First-principles data

ordered Hg$_{0.5}$Zn$_{0.5}$Se in P6$_{3}$mc, no. 186
functional: DFT-PBE
remark: doubtful
elastic constant C44: 16.14 GPa
Poisson's ratio (Hill average): 0.338
longitudinal speed of sound in a polycrystal: 3.313 km/s
transverse speed of sound in a polycrystal: 1.640 km/s
elastic Debye temperature: 182.7 K

HfGeSi$_{4}$N$_{8}$ in Pm, no. 6
functional: MS2
remark: doubtful: it includes the strain energy of another functional's geometry
energy of formation: -1.0 eV/atom

intermetallic Ti$_{3}$CuAl$_{2}$ in P2/m, no. 10
functional: SevenNet-l3i5 (machine-learned potential)
energy of formation: -0.3 eV/atom

Ga4NP3 in P-4m2, neutral P interstitial, 32-atom cell
functional: DFT (LDA)
net spin moment of the cell: 0.926 μB
largest spin moment on one atom: 0.182 μB

Tl$_{2}$Ga$_{2}$SeS$_{3}$ in Pma2, no. 28
functional: DFT-PBE
computed band gap: 0.5 eV

I-Cu$_{2}$WS$_{4}$ in I-42m, no. 121, sheet, layer count 1
functional: SCAN
remark: doubtful: it includes the strain energy of another functional's geometry
energy of formation: -0.5 eV/atom

lithium silver germanide Li$_{2}$AgGe in R-3m, no. 166, (10-11) surface plane, d$_{slab}$ = 7.7 Å
functional: DFT-PBE
density of states at the Fermi level: 0.261 states/eV per atom

ilmenite-type LiNbO$_{3}$(11-20) in R-3, no. 148, d$_{slab}$ = 7.8 Å
functional: DFT-PBE
remark: doubtful: it includes the strain energy of another functional's geometry
surface energy: 0.8 J/m2

copper arsenide Cu$_{2}$As in P4/nmm, no. 129, (001) surface plane, d$_{slab}$ = 5.9 Å
functional: PBE+D3(BJ)
computed band gap: 0.0 eV

Ga$_{12}$SbTe$_{8}$Se$_{3}$ in P3, no. 143, pair in the far arrangement
functional: PBE+D3
remark: doubtful
net spin moment of the cell: 0.249 μB
largest spin moment on one atom: 0.024 μB

orthorhombic GeSe, sheet, 2-layer
functional: rev-vdW-DF2
remark: doubtful
cleavage energy: 0.5 J/m2

YScAl2N4 in Pmmm
functional: DFT-PBEsol
volume: 11 Å³/atom

sodium vanadium oxide NaV$_{3}$O$_{8}$ in P2$_{1}$/m, no. 11, neutral native O interstitial, pure-element reservoirs, 48-atom supercell
functional: PW91
remark: doubtful: it includes the strain energy of another functional's geometry
defect formation energy: 1.0 eV

delafossite CuInO$_{2}$(10-10), d$_{slab}$ = 3.9 Å
functional: DFT-PBE
mean distance to the nearest neighbour: 1.880 Å
distance between the film's outermost nuclei: 3.144 Å
shortest distance between two atoms: 1.744 Å

cadmium mercury zinc sulfide Cd$_{2}$HgZn$_{2}$S$_{5}$ in R3m, no. 160, (11-20) surface plane, d$_{slab}$ = 4.0 Å
functional: HSE03
computed band gap: 2.9 eV

YRe$_{2}$SiC in Cmcm, no. 63
functional: DFT-PBEsol
lattice constant a: 3.920 Å
lattice constant b: 10.82 Å
lattice constant c: 7.230 Å
density: 10.86 g/cm³
mean distance to the nearest neighbour: 2.196 Å
mean distance from C to its 2 nearest neighbours: 1.940 Å

K2RhF6 in P-3m1, (10-10) surface, 14.8 Å film
functional: DFT-PBEsol
density of states within about 0.2 eV of the Fermi level: 0.804 states/eV per atom
spin polarisation near the Fermi level: -97.87 %
largest spin moment on one atom: 0.535 μB

niobium carbide Nb$_{2}$C in P-3m1, no. 164, Ta replacing Nb, 1 in every 18 substituted
functional: DFT-PBE
density of states within about 0.4 eV of the Fermi level: 0.488 states/eV per atom

Sc4AlInN6 in Cmmm
functional: DFT-PBE
remark: doubtful: the cell and its end members may not have kept one structure
energy of mixing from Sc2InN3 and Sc2AlN3 in the I4/mmm structure: 20.91 meV/atom

intermetallic Ta$_{2}$AgAl$_{5}$ in P4/mmm, no. 123, Pb replacing Ag, 1 in every 4 substituted
functional: DFT-r2SCAN
density of states within about 0.4 eV of the Fermi level: 0.369 states/eV per atom

CSi$_{3}$ in R-3, no. 148
functional: LAK
remark: doubtful
density of states within about 0.4 eV of the Fermi level: 0.114 states/eV per atom

YAl$_{3}$PN$_{3}$ in Cm, no. 8
functional: MACE-MPA-0 (machine-learned potential)
bulk modulus: 134 GPa

Hg2ZnS3 in Imm2
functional: DFT-r2SCAN
shear modulus (Hill average): 19.84 GPa
Young's modulus (Hill average): 53.98 GPa
highest zone-centre vibration of the computed cell: 308.6 cm⁻¹
Poisson's ratio (Hill average): 0.360
longitudinal speed of sound in a polycrystal: 3.714 km/s
transverse speed of sound in a polycrystal: 1.735 km/s

scrutinyite-type SnO$_{2}$(001), d$_{slab}$ = 5.3 Å
functional: DFT-PBE
ionization energy: 7.3 eV
experiment: SnO2 (rutile, P42/mnm): ionisation energy 8.5 eV